crystal	symmetry	case	method	remark	E_form [eV/atom]	experimental value
Nb3Si5C8	P3m1, no. 156	-	optB88-vdW	doubtful: it includes the strain energy of another functional's geometry	0.00	-
YCu	Cmcm, no. 63	-	PET-OMat-S (machine-learned potential)	-	-0.27	YCu (Pm-3m): formation enthalpy -39 kJ/mol
HfPd5	Cmmm	-	r²SCAN+rVV10	doubtful: it includes the strain energy of another functional's geometry	-0.65	-
anatase-type ZrO2	I41/amd, no. 141	-	DFT-LDA	-	-3.81	ZrO2 (monoclinic, P21/c): formation enthalpy -258.5 kcal/mol, or -3.737 eV/atom (298 K)
A15 Cr3Os	-	-	SCAN	-	-0.03	-
LaIrSn2	Cmcm	-	r²SCAN	-	-0.77	-
Hf4C3O	R-3m, no. 166	-	GGA-PBEsol	-	-1.43	-
BaC4O4	I41/amd, no. 141	-	SCAN	doubtful: it includes the strain energy of another functional's geometry	-1.31	-
PbHg2S3	P3m1, no. 156	-	DFT-LDA	doubtful: it includes the strain energy of another functional's geometry	-0.27	-
FeTi2Si2	P4/mbm, no. 127	-	GGA-PBEsol	-	-0.76	-
Al2Ir	I41/amd, no. 141	-	MACE-MPA-0 (machine-learned potential)	-	-0.59	-
Au4Pd4Ge	I4/mmm, no. 139	-	HSE	-	-0.18	-
ScTa4Fe5	P4/mmm, no. 123	-	GGA-PBEsol	-	-0.21	-
ordered Au2Al0.5Ga0.5	Pmc21, no. 26	-	r²SCAN+SOC	doubtful: it includes the strain energy of another functional's geometry	-0.22	-
RhCu6Pt	P-6m2, no. 187	-	GGA-PBEsol	-	-0.02	-
PbZn4S3Te2	I4/mmm, no. 139	-	HSE	doubtful: it includes the strain energy of another functional's geometry	-0.36	-
Ti5Ru3	Im-3m, no. 229	-	PET-OMat-S (machine-learned potential)	-	-0.54	-
TiZrSnS6	R-3, no. 148	R-3 order with 0% unlike pairs	DFT-LDA	doubtful: it includes the strain energy of another functional's geometry	-1.14	-
Hf3S4Te2	P3m1, no. 156	-	r²SCAN+D3(BJ)	-	-1.57	-
ZnFe2Se4	C2/m	-	DFT-LDA	-	-0.25	-
NiZnC4N4	P42/mcm	-	AM05	doubtful: it includes the strain energy of another functional's geometry	0.34	-
ZrCo2Al	Fm-3m, no. 225	-	GGA-PBEsol	-	-0.55	-
WGe2	P6222, no. 180	-	HSE	doubtful: it includes the strain energy of another functional's geometry	0.16	-
Pd3Co2AgIn2	R3m, no. 160	-	HSE	doubtful	-0.40	-